DFT results

HSEsol predicts that CaMg₁₂Cd₃Te₁₆ (#217) has a computed bandgap energy of 2.89 eV. evGW0 predicts that PbTiO₄ (#109) has a computed bandgap energy of 2.59 eV. HSE06 hybrid DFT gives Bi₄O₄Se₃ (#38) a computed bandgap energy of 1.24 eV. r2SCAN meta-GGA gives Cu₂₃Ag₁₇ (#1) a computed bandgap energy of 0.00 eV. HSE06 hybrid DFT gives In2AlSb3 (I-4m2) a computed bandgap energy of 0.94 eV. G0W0 with spin-orbit coupling predicts that LiCaSb (#62) has a computed bandgap energy of 1.57 eV. r2SCAN meta-GGA gives SiB₃ (#74) a computed bandgap energy of 1.54 eV. Measurements on SiB3 (Imma) find a band gap of 2.0 eV (diffuse reflectance). HSE06 hybrid DFT predicts that Ca₃N₂ (#206) has a computed bandgap energy of 2.08 eV. Experiment gives it a band gap of 1.55 eV (α, anti-bixbyite).